Within r2SCAN meta-GGA, Pt<sub>8</sub>PdSr<sub>3</sub> in R-3m, #166 is found to have an imaginary part of the interband dielectric function at 3 eV of 10 and an imaginary part of the interband dielectric function at 5 eV of 5.4.
Within r2SCAN meta-GGA, GaIr<sub>4</sub>Ti<sub>5</sub> in P4/mmm, #123 is found to have an imaginary part of the interband dielectric function at 0.5 eV of 94, an imaginary part of the interband dielectric function at 0.75 eV of 51, an imaginary part of the interband dielectric function at 1 eV of 34, an imaginary part of the interband dielectric function at 1.25 eV of 27, an imaginary part of the interband dielectric function at 1.5 eV of 19 and an imaginary part of the interband dielectric function at 2 eV of 14.
Within r2SCAN meta-GGA, Pb<sub>2</sub>BaCs<sub>3</sub>F<sub>9</sub> in P-3m1, #164 is found to have a ⟨q<sub>Bader</sub>⟩(Cs) of 0.92 e, a ⟨q<sub>Bader</sub>⟩(Ba) of 1.69 e, a ⟨q<sub>Bader</sub>⟩(Pb) of 1.57 e and a ⟨q<sub>Bader</sub>⟩(F) of -0.84 e.
Within r2SCAN meta-GGA, Au<sub>2</sub>Ti<sub>6</sub>ON in Fm-3m, #225 is found to have a magnitude of m<sub>s</sub>(Ti) with SOC of 0.35 Bohr magnetons and a total spin mag. moment incl. SO coupling of 3.27 μB per formula unit.
Within r²SCAN+U, NASICON-type Na<sub>3</sub>Fe<sub>2</sub>P<sub>3</sub>O<sub>12</sub> in C2/c, #15 is found to have a volume per atom of 11.9 Å3/atom. In the lab, it shows a volume of 11.75 Å³/atom (diffraction).
MnCaOS in Cmc2<sub>1</sub>, #36 was studied in HSE06 hybrid DFT, where its theoretical E<sub>g</sub> equals 3.74 eV.
Sc3PdSi2 in Pnma was studied in r2SCAN meta-GGA, where its scandium 3d density of states at the Fermi energy per eV per scandium atom equals 0.67, its palladium 4d density of states at the Fermi energy per eV per palladium atom equals 0.12 and its silicon 3p density of states at the Fermi energy per eV per silicon atom equals 0.15.
AuScP<sub>2</sub> in P4/nmm, #129 was studied in r2SCAN meta-GGA, where its bare conduction-electron plasma energy E<sub>p</sub> equals 4.85 eV, its unscreened plasma energy (minimum over polarisation directions) equals 2.20 eV, its lowest plasmon energy equals 17.36 eV, its total solar absorptance of an opaque surface equals 43 %, its luminous transmittance of a 10 nm thick film equals 22 % and its bandwidth of hyperbolic dispersion equals 0.06 eV.
U<sub>3</sub>MgCs<sub>2</sub>O<sub>12</sub> in R-3m, #166 was studied in r2SCAN meta-GGA, where its theoretical E<sub>g</sub>^SOC equals 0.08 eV.
CaO<sub>2</sub> in Immm, #71 was studied in GW (G0W0 from r²SCAN), where its theoretical E<sub>g</sub> equals 5.51 eV.
Within r2SCAN meta-GGA, NiGaCm<sub>3</sub>S<sub>7</sub> in P6<sub>3</sub>, #173 is found to have a magnitude of m<sub>s</sub>(Ni) with SOC of 1.37 Bohr magnetons and a Cm-site μ<sub>spin</sub> magnitude (incl. SO coupling) of 6.54 Bohr magnetons.
Ca2MgPd4Si3 in P-4m2 was studied in r2SCAN meta-GGA, where its ρλ along the worst axis equals 20.0 ×10⁻¹⁶ Ω m².
Within r²SCAN+rVV10, Al<sub>2</sub>InTlBr<sub>8</sub> in R-3, #148 is found to have an energy above the hull (EAH) of 15 meV per atom, a cohesive energy E<sub>c</sub> of 3.18 eV atom⁻¹, a crystal density of 4.24 g/cm3 and a ΔE<sub>f</sub> with SOC of -1.127 eV atom⁻¹.
PuCs<sub>4</sub>O<sub>5</sub> in I4, #79 was studied in r²SCAN+rVV10, where its magnitude of m<sub>s</sub>(Pu) with SOC equals 1.65 Bohr magnetons.
Zr<sub>2</sub>Sb in Pnma, #62 was studied in r2SCAN meta-GGA, where its imaginary part of the interband dielectric function at 3 eV equals 14 and its imaginary part of the interband dielectric function at 5 eV equals 8.9.
AgLa<sub>3</sub>GeSe<sub>7</sub> in P6<sub>3</sub>, #173 was studied in HSE06 hybrid DFT, where its theoretical E<sub>g</sub> equals 2.25 eV.
Ni<sub>5</sub>BaSi<sub>2</sub> in Immm, #71 was studied in r2SCAN meta-GGA, where its Ba 5p electron count per atom (filled states) equals 5.9, its Ba 5p-band center vs. E<sub>F</sub> (occupied states) equals -13.21 eV, its Ni 3d electron count per atom (filled states) equals 8.9, its Ni 3d-band center vs. E<sub>F</sub> (occupied states) equals -2.01 eV, its Si 3p electron count per atom (filled states) equals 3.3 and its Si 3p-band center vs. E<sub>F</sub> (occupied states) equals -4.05 eV.
TiMnRhAl in I-4m2 was studied in r2SCAN meta-GGA, where its elastic modulus c<sub>11</sub> equals 277 GPa, its elastic modulus c<sub>12</sub> equals 44.7 GPa, its elastic modulus c<sub>13</sub> equals 115 GPa, its elastic modulus c<sub>33</sub> equals 212 GPa, its elastic modulus c<sub>44</sub> equals 103 GPa and its elastic modulus c<sub>66</sub> equals 18.0 GPa.
Within r2SCAN meta-GGA, Pu<sub>2</sub>CuRbS<sub>4</sub> in Cmcm, #63 is found to have a ⟨q<sub>Bader</sub>⟩(Rb) of 0.82 e, a ⟨q<sub>Bader</sub>⟩(Cu) of 0.47 e, a ⟨q<sub>Bader</sub>⟩(Pu) of 1.80 e and a ⟨q<sub>Bader</sub>⟩(S) of -1.22 e.
Within r2SCAN meta-GGA, Bi<sub>7</sub>O<sub>6</sub>F<sub>9</sub> in Aem2, #39 is found to have an E<sub>f</sub> of -2.03 eV atom⁻¹.
Rh<sub>6</sub>Mg<sub>5</sub>Sc in Cmmm, #65 was studied in r2SCAN meta-GGA, where its average QTAIM atomic volume of Sc equals 9.7 Å³, its average QTAIM atomic volume of Mg equals 5.2 Å³ and its average QTAIM atomic volume of Rh equals 24.1 Å³.
Within r2SCAN meta-GGA, Ir<sub>2</sub>TiZrLa in I-4m2, #119 is found to have a wavelength of the reflectance dip of 460 nm and a R<sub>min</sub> at the reflectivity dip of 42 %.
Within r2SCAN meta-GGA, Au<sub>5</sub>Sc<sub>3</sub> in P4/mmm, #123 is found to have a Sc 3d electron count per atom (filled states) of 1.9, a Sc 3d-band center vs. E<sub>F</sub> (occupied states) of -2.57 eV, an Au 5d electron count per atom (filled states) of 9.6 and an Au 5d-band center vs. E<sub>F</sub> (occupied states) of -4.99 eV.
PaNaI<sub>4</sub> in C2/m, #12 was studied in r²SCAN+rVV10, where its electron effective mass parallel to the layers equals 2.0 mₑ, its density-of-states mass of conduction electrons equals 3.0 mₑ, its effective density of states for electrons at T = 300 K equals 1.3e+20 cm^-3, its energy offset of the next same-spin conduction band equals 0.00 eV, its energy separation to the opposite-spin conduction band minimum equals 0.22 eV and its hole effective mass equals 5.1 mₑ.